Computed values

| Formula | Space group | Theory | Remark | Result | expt. |
|---|---|---|---|---|---|
| (NH4)7SbH4(TeBr6)4 | P-43m | HSE06+D3 | - | theoretical minimum direct band gap 2.61 eV; theoretical electronic band gap E$_g$ with SOC included 2.27 eV; calculated density 3.64 g cm⁻³; decomposition energy (negative if stable) 41 meV atom⁻¹ | - |
| hexagonal GST147 | - | DFT-HSE06 | - | theoretical minimum direct band gap 0.54 eV | - |
| Li2In2SiS6 | Cc | DFT-HSE06 | - | theoretical minimum direct band gap 3.25 eV; theoretical electronic band gap E$_g$ with SOC included 3.24 eV | band gap 3.61 eV (powder) |
| monoclinic TiTaSbO$_6$ | Cc, #9 | DFT-HSE06 | - | theoretical minimum direct band gap 3.77 eV; theoretical electronic band gap E$_g$ with SOC included 3.72 eV | - |
| orthorhombic LiMgInO$_3$ | Imm2, #44 | DFT-HSE06 | - | theoretical minimum direct band gap 4.61 eV; theoretical electronic band gap E$_g$ with SOC included 4.27 eV | - |
| trigonal BiAlTeO$_6$ | P312, #149 | DFT-HSE06 | - | theoretical minimum direct band gap 4.08 eV; theoretical electronic band gap E$_g$ with SOC included 3.22 eV; calculated density 6.84 g cm⁻³; decomposition energy (negative if stable) -29 meV atom⁻¹ | - |
| monoclinic Ca$_2$Ni$_3$O$_8$ | C2/m, #12 | DFT-HSE06 | - | theoretical minimum direct band gap 2.72 eV | - |
| trigonal barium metatantalate | P-31m, #162 | DFT-HSE06 | - | theoretical minimum direct band gap 6.16 eV | BaTa2O6 (tetragonal, P4/mbm): band gap 3.8 eV |
| SnHgCu2Te4 | I-42m, no. 121 | DFT-HSE06 | - | theoretical minimum direct band gap 0.39 eV | - |
| orthorhombic K$_2$NaAlAs$_2$ | Ibam, #72 | PBE0 | - | theoretical minimum direct band gap 2.66 eV; calculated density 2.82 g cm⁻³; decomposition energy (negative if stable) -57 meV atom⁻¹ | density 2.85 g/cm³ (orthorhombic, X-ray density) |
| SmGaTe2 | R-3m | DFT-HSE06 | 4f levels left out | theoretical minimum direct band gap 1.32 eV | - |
| hexagonal KCuSe | P6$_3$/mmc, #194 | DFT-HSE06 | - | theoretical minimum direct band gap 1.35 eV; theoretical electronic band gap E$_g$ with SOC included 1.30 eV | - |
| HoClF2 | Pnma | DFT-HSE06 | 4f levels left out | theoretical minimum direct band gap 6.97 eV | - |
| cubic erbium dititanate | Fd-3m, #227 | DFT-HSE06 | 4f levels left out | theoretical minimum direct band gap 4.49 eV; theoretical electronic band gap E$_g$ with SOC included 4.48 eV | - |
| tetragonal KCuF$_4$ | I4/mcm, #140 | r2SCAN+U | - | theoretical minimum direct band gap 2.36 eV | - |
| ZnCN2 | R-3m | DFT-HSE06 | - | theoretical minimum direct band gap 4.76 eV | - |
| MnZr3(P2O7)4 | P1 | HSEsol | - | theoretical minimum direct band gap 3.63 eV; calculated density 3.08 g cm⁻³; decomposition energy (negative if stable) 35 meV atom⁻¹ | - |
| orthorhombic strontium metavanadate | Pnma, #62 | DFT-HSE06 | - | theoretical minimum direct band gap 4.35 eV; theoretical electronic band gap E$_g$ with SOC included 4.33 eV | - |
| zinc-blende gallium(III) antimonide | F-43m, #216 | DFT-HSE06 | - | theoretical minimum direct band gap 0.88 eV | band gap 0.8 eV (80 K, optical absorption edge) |
| monoclinic GeSi$_2$As$_3$ | Cm, #8 | r2SCAN+D4 | - | theoretical minimum direct band gap 0.90 eV | - |
| orthorhombic silver sesquioxide | Fdd2, #43 | DFT-HSE06 | - | theoretical minimum direct band gap 2.12 eV; calculated density 6.90 g cm⁻³; decomposition energy (negative if stable) 318 meV atom⁻¹ | density 7.084 g/cm³ |
| monoclinic HfWO$_5$ | C2/c, #15 | DFT-HSE06 | - | theoretical minimum direct band gap 4.25 eV; theoretical electronic band gap E$_g$ with SOC included 4.16 eV; calculated density 6.03 g cm⁻³; decomposition energy (negative if stable) 90 meV atom⁻¹ | - |
| tetragonal Ga$_4$GeSb$_2$Te | I-4, #82 | DFT-HSE06 | - | theoretical minimum direct band gap 0.99 eV; theoretical electronic band gap E$_g$ with SOC included 0.78 eV | - |
| cubic ordered Mg$_{0.75}$Zn$_{0.25}$Te | P-43m, #215 | DFT-HSE06 | - | theoretical minimum direct band gap 2.82 eV; theoretical electronic band gap E$_g$ with SOC included 2.52 eV | - |